Simulation summary

[DFT-LDA] tetragonal Ba₂FeSnO₆ (P4/mmm) (remark: doubtful: it includes the strain energy of another functional's geometry): formation enthalpy = -2.57 eV per atom
[PET-OMat-S (machine-learned potential)] CuAu-ordered Ga2SbAs (P-4m2): cell volume per atom = 26.9 Å^3/atom
[PBE0@PBE] orthorhombic barium diiodide (Pnma), +1.5% isotropic strain within the (001) plane: theoretical energy gap = 5.24 eV
[r²SCAN] ε-FeSi-type nickel monosilicide, uniaxially strained by +2% along [001], zero transverse strain: N(E) within ~0.2 eV of E_F = 0.316 states/eV per atom
[GGA-PBEsol] tetragonal ThRu₂Ga₂ (I4/mmm): bulk elastic modulus = 152 GPa
[GGA-PBEsol] monoclinic In₃AuSn (Cm): shortest Sn–neighbor distance in the first coordination shell = 3.118 Å, longest Sn bond length in the first coordination shell = 3.498 Å
[r²SCAN] Bi2Al2As3Br3, sheet (remark: doubtful): ionization energy = 5.42 eV
[PET-OMat-S (machine-learned potential)] monoclinic Ru₂CoNiSi₈ (P2/m): cell volume per atom = 14.2 Å^3/atom
[GGA-PBEsol] tetragonal WMoO₆ (P4mm) (remark: without LO-TO splitting): highest optical phonon frequency at Γ = 1008 cm^-1
[r²SCAN] orthorhombic YScGaN₃ (Imm2) (remark: doubtful: it includes the strain energy of another functional's geometry): formation enthalpy = -1.35 eV per atom
[GGA-PBE] zinc-blende SiGe: ν_VRH = 0.195, empirically estimated Vickers hardness = 8.482 GPa, longitudinal acoustic velocity (polycrystalline average) = 6.263 km s⁻¹, polycrystalline transverse sound velocity = 3.854 km s⁻¹, Debye temperature from elastic constants = 451.1 K
[GGA-PBEsol] triclinic Ga₂ScAlO₆ (P1), +1% isotropic strain within the (100) plane (remark: doubtful): reciprocal of the direction-averaged inverse hole effective mass = 3.311 m0
[GGA-PBEsol] orthorhombic HfZrW₂Cr₂ (Imm2): formation enthalpy = -0.09 eV per atom
[GLLB-SC] monoclinic CsRbLi₄Cl₆ (C2/m): theoretical minimum vertical band gap = 9.214 eV
[SevenNet-l3i5 (machine-learned potential)] trigonal Ti₃Nb₃Al₂C₄ (P3̄m1), -3% isotropic strain within the (101̄0) plane: total energy per atom referenced to zero strain = 24.76 meV per atom, average in-plane stress (tensile positive) = -10.18 GPa
[GGA-PBE] orthorhombic tritantalum pentanitride (Ta₃N₅) (Cmcm), +0.8% isotropic strain within the (001) plane: longest N bond length in the first coordination shell = 2.286 Å, ε_⊥ (normal to the (001) plane) = -0.589 %
[SevenNet-l3i5+D3(BJ) (machine-learned potential)] aluminium nitride (AlN), -3% isotropic strain within the (112̄0) plane: cell volume per atom = 10.0 Å^3/atom [measured: unstrained AlN (P63mc): volume 10.43 Å³/atom (diffraction)]
[GGA-PBE] tetragonal NaBiGe₂P₄ (I4̄): formation enthalpy = 0.01 eV per atom
[PBEsol0] monoclinic Sc₅InN₆ (P2/m), -1% uniaxial deformation along [010]: theoretical energy gap = 2.19 eV
[GGA-PBEsol] Ba2FeNbO6 (P4/mmm), +1.6% biaxial strain in the (110) plane, other dimensions held: net magnetic moment μ = 0.42 Bohr magnetons per atom
[GGA-PBEsol] trigonal In₃P₂As (P3m1), -1% isotropic strain within the (0001) plane: theoretical minimum vertical band gap = 0.161 eV
[PBE+U] CdNiVO4 (Cmcm): formation enthalpy = -1.72 eV per atom
[GGA-PBE] trigonal WReS₂Se₂ (P3m1): N(E) within ~0.4 eV of E_F = 0.449 states/eV per atom, near-E_F spin polarization = 6.23 %, maximum atom-resolved spin moment = 0.275 Bohr magnetons
[GGA-PBE] rhombohedral Sc₂LuAlO₆ (R3): theoretical minimum vertical band gap = 4.465 eV
[PBEsol+D3(BJ)] monoclinic Li₂Au₃Cl₆ (C2/m) (remark: doubtful): N(E) within ~0.4 eV of E_F = 0.383 states/eV per atom
[revTPSS] trigonal Nb₅SiC₆ (P31m): N(E) within ~0.4 eV of E_F = 0.370 states/eV per atom
[GGA-PBE] trigonal InGaN₂ (P3m1): Debye temperature from elastic constants = 456.5 K
[GGA-PBE] monoclinic Ga₂Al₃Sb₂As₃ (Cm) (remark: doubtful: it includes the strain energy of another functional's geometry): formation enthalpy = -0.31 eV per atom
[GGA-PBE] trigonal Pb₃S₂Se (P3̄m1) (remark: without LO-TO splitting): highest optical phonon frequency at Γ = 220 cm^-1
[PBE+D3(BJ)] 1T-HfSe2 (P-3m1): C33 = 46.55 GPa, C44 = 14.47 GPa
[GGA-PBE] trigonal InAlBi₂ (P3m1) (remark: doubtful): N(E) within ~0.2 eV of E_F = 0.040 states/eV per atom
[PET-OMat-S (machine-learned potential)] monoclinic GaAlB₂N₄ (Pm): bulk elastic modulus = 234 GPa